{"formula": "Rb4O8ICl3", "sg": "Imm2, No. 44", "case": "-1% strain applied along the [010] axis", "xc": "GGA-PBEsol", "calculated lowest direct bandgap [eV]": 1.397}
{"formula": "NaSbO3", "sg": "Cmcm", "case": "+1% uniaxial strain along [010]", "measured": "unstrained NaSbO3 (R-3): volume 12.92 Å³/atom (diffraction)", "xc": "SevenNet-l3i5 (machine-learned potential)", "average volume per atom [Å3/atom]": 12}